HSE06@PBE gives Ca6SiGeO2 (Imm2) a computed band gap of 0.82 eV. Measurements on Ca6SiGeO2 (alloy, Pnma) find a band gap of 0.84 eV (diffuse reflectance).

RPBE predicts that a sheet of Bi2Sb2SeTe5 (+0.75% uniaxial strain along a shortest lattice vector) has a computed band gap of 0.75 eV.

r2SCAN+D4 predicts that Cu$_{2}$GaAlO$_{4}$ (copper gallium aluminum oxide) (P$\bar{3}$m1) has a computed band gap of 1.73 eV. Measurements on CuAl0.5Ga0.5O2 (alloy, R-3m) find a band gap of 2.84 eV (optical absorption).

HSE06@PBE gives α-magnesium sulfate a computed band gap of 7.75 eV.

LDA predicts that the Mg-Cu-Cd compound Mg$_{2}$CuCd (Fm$\bar{3}$m) (in the Mg$_{2}$AuCd lattice) has a computed band gap of 0.00 eV.

PBE+D3(BJ) gives SnS$_{2}$ (tin disulfide) (Fd$\bar{3}$m) a computed band gap of 1.05 eV. Measurements on SnS2 (CdI2 type, P-3m1) find a band gap of 2.22 eV (single crystal, 300 K, indirect, allowed transitions, optical absorption).

LDA predicts that the Mo-Ag compound Mo$_{3}$Ag (P2/m) ([100] axis strained uniaxially by -1.5%) has a computed band gap of 0.00 eV.

LDA gives Ta4AlC3 (P63/mmc) a computed band gap of 0.00 eV. As measured, it has a band gap of 0 eV (β, metallic, no gap).